Computed values

r2SCAN meta-GGA run on (201)-oriented monoclinic Mn₂Ga₂Ge surface (C2/m) finished: work function = 4.3 eV
HSE06 hybrid DFT run on orthorhombic HoScO₃ (holmium scandate) (Pnma) (remark: 4f levels left out) finished: calculated band gap = 6.4 eV; vs lab value: HoScO3 (Pnma): band gap = 5.95 eV (film, ellipsometry)
r²SCAN+rVV10 run on monoclinic Li₂BeSiO₄ (lithium beryllium silicate) (Pc) finished: density = 2.73 g/cm³, energy above competing phases = -38 meV/atom, cohesive energy = 5.77 eV/atom; vs lab value: density = 2.688 g/cm³ (liberite)
r2SCAN meta-GGA run on (001)-oriented orthorhombic Cu₁₁Sb₃ surface (Amm2) finished: surface energy = 0.8 J/m2
r²SCAN+U run on Mn4OF6 (P42/nmc) finished: shear modulus = 40 GPa, Young's modulus = 108 GPa
DFT (PBEsol) run on Ca2Ir2Zn (Immm), (001) surface finished: surface energy = 0.9 J/m2
r2SCAN meta-GGA run on B2 FeCo, neutral Co monovacancy finished: change of the net moment by a vacancy = -2.2 μB
r2SCAN meta-GGA run on (001)-oriented orthorhombic K₂Mg₃SiP₄ surface (Ibam) finished: ionization energy = 2.5 eV
r²SCAN+rVV10 run on Ba3Al3N5 (P-1) finished: bulk modulus = 105 GPa
r2SCAN meta-GGA run on cubic Na₃Pd₂₀P₆ (Fm3̄m) finished: shear modulus = 42 GPa, Young's modulus = 115 GPa
r²SCAN+rVV10 run on (100)-oriented monoclinic ordered ZnSnAs₁.₅P₀.₅ surface (C2) (remark: may be polar) finished: surface energy = 1.1 J/m2
r²SCAN+rVV10 run on (112̄0)-oriented rhombohedral ZnAlSbTe surface (R3m) finished: ionization energy = 5.2 eV
r2SCAN meta-GGA run on (113)-oriented tetragonal HfPd₅Si surface (P4/mmm) finished: work function = 4.8 eV
r2SCAN meta-GGA run on ZrPd6Au (P4/mmm) finished: density = 12.18 g/cm³, energy above competing phases = 1 meV/atom, cohesive energy = 4.71 eV/atom, states at Fermi level = 0.52 per eV per atom
derived from HSE06, and from the study of doping limits (r²SCAN+rVV10, against HSE06's band edges) run on tetragonal Cu₂MgSiS₄ (I4̄2m) finished: span between the two doping limits = 0.96 eV
HSE06+MBD-FI (on r²SCAN+rVV10's structures) run on 3R-NbS2 (R3m), scheme: MBD-FI, parts: layers finished: exfoliation energy in HSE06+MBD-FI = 21.7 meV/Å²